compound, space group, method, remark, formation energy [eV/atom], measured
MnAlPb, I4mm, LDA, doubtful: it relaxed to a cell whose proportions differ from the given one's by over 8%, 0.29, -
MgPdNiIn, F-43m, SevenNet-l3i5 (machine-learned potential), -, -0.42, -
Ga2Al3P3Sb2, Imm2, r2SCAN, -, -0.43, -
Ti5Cu, Cmmm, r2SCAN, -, 0.04, -
BaAuGa3, I4mm, LDA, -, -0.58, -
SrIrFeB2, I-4m2, HSE06, doubtful, -0.24, -
V4Pt, R-3m, HSE06, doubtful: it includes the strain energy of another functional's geometry, -0.36, -
lithium orthophosphate (Li3PO4), P-43m, HSE06, -, -2.40, "Li3PO4 (Pmn21): formation enthalpy = -2096 kJ/mol (powder, 298.15 K, evaluated thermochemical data)"
CaInAlCl2F4, C2, LDA, -, -2.91, -
Sr2GeS4, P2_1/m, rev-vdW-DF2, doubtful: it includes the strain energy of another functional's geometry, -1.55, -
indium(II) selenide (InSe), C2/m, r²SCAN+rVV10, -, -0.63, "InSe (phase not stated): formation enthalpy = -118 kJ/mol (powder, 298.15 K, uncertainty 13 kJ/mol, auxiliary data not documented, oxygen combustion calorimetry)"
Hf3Pt2, P-3m1, MS-B86bl, -, -0.76, -